Zr2Ni intermetallic [I4/mcm, no. 140]
functional: PET-OMAD-S (machine-learned potential)
volume: 17.7 Å³ per atom
measured: volume = 18.47 Å³/atom (diffraction)

HfTi3N4 [P4/mmm]
functional: DFT (PBE)
volume: 10.2 Å³ per atom

zinc-blende Sn0.5Ge0.5, ε_biax = -3% in the (001) plane
functional: GFN1-xTB (tight binding)
volume: 27.6 Å³ per atom

sodium magnesium arsenide (NaMgAs) [P4/nmm, no. 129], ε_biax = +1% in the (001) plane
functional: DFT (PBEsol)
volume: 23.0 Å³ per atom
measured: unstrained NaMgAs (P4/nmm): volume = 23.18 Å³/atom (diffraction)

ordered AlP0.5Sb0.5 [P-4m2, no. 115], -1.2% axial strain in the [110] direction
functional: PBEsol+D3(BJ)
volume: 23.7 Å³ per atom

A15 GeV3
functional: DFT (PBEsol)
volume: 13.0 Å³ per atom
measured: volume = 13.48 Å³/atom (diffraction)

barium copper sulfur fluoride [P4/nmm, no. 129]
functional: LDA+U
volume: 17.9 Å³ per atom

WRuN [R3m]
functional: DFT (LDA)
volume: 11.3 Å³ per atom

Li2CuSb [F-43m]
functional: PET-OMat-S (machine-learned potential)
volume: 15.9 Å³ per atom

rutile magnesium fluoride, under 4 GPa
functional: PBE+D3(BJ)
volume: 10.6 Å³ per atom
measured: MgF2 (P42/mnm) at ambient pressure: volume = 10.73 Å³/atom (diffraction)

c-boron phosphide
functional: DFT (PBEsol)
volume: 11.6 Å³ per atom
measured: volume = 11.68 Å³/atom (diffraction)

H-phase AlCTi2, ε_biax = -1.5% in the (0001) plane
functional: DFT (PBEsol)
volume: 13.3 Å³ per atom

CNTi2 [R-3m, no. 166]
functional: DFT (r2SCAN)
volume: 9.8 Å³ per atom

hcp potassium metal
functional: DFT (LDA)
volume: 62.7 Å³ per atom
measured: K (Im-3m): volume = 71.77 Å³/atom (66 K, diffraction)

Pd [Fm-3m], at 2 GPa
functional: AM05
volume: 14.4 Å³ per atom
measured: Pd (Fm-3m) at ambient pressure: volume = 14.71 Å³/atom (diffraction)

shandite Ni3S2Sn2
functional: DFT (r2SCAN)
volume: 16.3 Å³ per atom
measured: volume = 16.19 Å³/atom (diffraction)

CHfNTa [P3m1, no. 156]
functional: PET-OMat-S (machine-learned potential)
volume: 11.5 Å³ per atom

bismuth [P63/mmc, no. 194]
functional: DFT (PBEsol)
volume: 30.0 Å³ per atom
measured: Bi (R-3m): volume = 35.39 Å³/atom (diffraction)

α-Sn [Fd-3m], +1.5% biaxial strain in the (110) plane
functional: DFT (r2SCAN)
volume: 36.2 Å³ per atom
measured: unstrained Sn (Fd-3m): volume = 34.19 Å³/atom (diffraction)

AuIn2Sn intermetallic [P-6m2, no. 187]
functional: DFT (r2SCAN)
volume: 24.7 Å³ per atom

tin antimonide [I4mm, no. 107]
functional: DFT (PBEsol)
volume: 29.3 Å³ per atom
measured: SnSb (Fm-3m): volume = 28.79 Å³/atom (diffraction)

zinc-blende BeSe [F-43m]
functional: DFT (PBEsol)
volume: 16.9 Å³ per atom

CSi2Sn [Fmm2, no. 42], +1% axial strain in the [001] direction
functional: LAK
volume: 19.2 Å³ per atom

sodium indate [R-3m, no. 166], ε_biax = +2.4% in the (0001) plane
functional: DFT (LDA)
volume: 12.4 Å³ per atom